Calculated properties

With PBEsol+D3(BJ), we obtain for CaBaNI [Pmm2, orthorhombic] a calculated energy gap of 0.00 eV. With LDA, we obtain for PbBaO₃ [Imma, orthorhombic] a calculated energy gap of 0.24 eV. Calculations on rutile SnO₂ [P4₂/mnm, tetragonal] with PBEsol0 yield a calculated energy gap of 3.03 eV. Experiment gives it a band gap of 3.8 eV (rutile, powder, UV-vis-NIR diffuse reflectance). With GGA-PBEsol, we obtain for ZrSi₃C₂Ge₂ [R3m, rhombohedral] (external pressure of 12 GPa) a calculated energy gap of 0.00 eV. Calculations on Co₄N [Pm-3m, cubic] with r²SCAN yield a calculated energy gap of 0.00 eV. With HSE03, we obtain for a 2D slab of CrGeTe₃ (lattice fixed to that of CrSiTe₃) a calculated energy gap of 0.72 eV. Calculations on PbSrAsBr [Pmm2, orthorhombic] with PBE+D3(BJ) yield a calculated energy gap of 0.32 eV. Calculations on PbSnRb₂I₆ [P4/mmm, tetragonal] with GGA-PBE yield a calculated energy gap of 0.62 eV. Calculations on ordered Si₀.₅Ge₀.₅ [Pmma, orthorhombic] with HSEsol yield a calculated energy gap of 0.88 eV. As measured, Si0.5Ge0.5 (alloy, amorphous) has an optical gap of 1.43 eV (film, hydrogenated a-Si,Ge:H, about 50 at.% Ge, magnetron sputtered, Tauc plot). With vdW-DF-cx, we obtain for TiVCl6 [P-31m] a calculated energy gap of 0.00 eV. With GGA-PBE, we obtain for TiLa₃O₆ [Pm, monoclinic] a calculated energy gap of 0.00 eV. Calculations on Sn2Te3S [R-3m] (on the lattice of Sn2Se3S) with GGA-PBEsol yield a calculated energy gap of 0.00 eV. Calculations on ordered AlAs₀.₅Sb₀.₅ [P-4m2, tetragonal] with GW (G0W0 from LDA) yield a calculated energy gap of 1.12 eV. With HSE06@PBE, we obtain for PbAg₂GeO₄ [Ama2, orthorhombic] a calculated energy gap of 2.73 eV. Calculations on SnPt₂ZrS₈ [P2, monoclinic] with HSEsol yield a calculated energy gap of 1.95 eV. Calculations on Ge3Si3N8 [Imm2] with HSE06@PBE yield a calculated energy gap of 3.26 eV. Calculations on ordered Zr₀.₅Ti₀.₅O₂ [C2/m, monoclinic] (+0.8% uniaxial strain parallel to [010]) with GGA-PBE yield a calculated energy gap of 3.31 eV. Measurements on unstrained Zr0.5Ti0.5O2 (alloy, Pbcn) find a band gap of 3.65 eV (diffuse reflectance at room temperature). Calculations on ordered CdS₀.₂Se₀.₄Te₀.₄ [Imm2, orthorhombic] with r²SCAN yield a calculated energy gap of 0.93 eV. Calculations on CdY₂Se₄ [Fd-3m, cubic] with WC yield a calculated energy gap of 0.50 eV. Calculations on NbTi₉ [P-6m2, hexagonal] (external pressure of 20 GPa) with r²SCAN yield a calculated energy gap of 0.00 eV. As measured, Nb0.1Ti0.9 (alloy) at ambient pressure has a band gap of 0 eV (a metal, no gap). With HSE06@PBE, we obtain for BaSrHf2O6 [P4/mmm] a calculated energy gap of 5.46 eV. With GGA-PBEsol, we obtain for ordered Mg₀.₂₅Cd₀.₂₅Zn₀.₅O [Pm, monoclinic] (sheared by +4.5% between the [100] and [010] axes) a calculated energy gap of 0.67 eV. Calculations on delafossite TaCuN₂ [R-3m, rhombohedral] with WC yield a calculated energy gap of 0.46 eV. Measurements on it find a band gap of 1.5 eV (delafossite, powder, diffuse reflectance). Calculations on ordered Ga₀.₅Al₀.₅N [P3m1, trigonal] ((0001)-plane biaxial strain: -1%) with HSE06@PBE yield a calculated energy gap of 3.94 eV. Calculations on ordered Cd₀.₂Zn₀.₈Te [I-4m2, tetragonal] (-0.5% uniaxial strain parallel to [001]) with GGA-PBE yield a calculated energy gap of 1.27 eV. Calculations on Sn5S2Se3 [R-3m] (-3% uniaxial strain along [100]) with r²SCAN yield a calculated energy gap of 0.00 eV. With GGA-PBEsol, we obtain for SnTiBa₂O₆ [P4/mmm, tetragonal] a calculated energy gap of 1.82 eV. With RPBE, we obtain for rock-salt InN ((001)-plane biaxial strain: -0.75%) a calculated energy gap of 0.00 eV. As measured, unstrained InN (phase not stated) has a band gap of 0.7 eV (typical value). Calculations on MoReO₆ [P2/m, monoclinic] with r²SCAN yield a calculated energy gap of 0.00 eV. With GGA-PBEsol, we obtain for PdCoSi₄ [I4₁/amd, tetragonal] a calculated energy gap of 0.00 eV. With PBE0@PBE, we obtain for HfSi2N4 [Cc] (-1.2% uniaxial strain along [100]) a calculated energy gap of 3.82 eV. Calculations on orthorhombic BaCl₂ with GW (G0W0 from PBE) yield a calculated energy gap of 7.31 eV.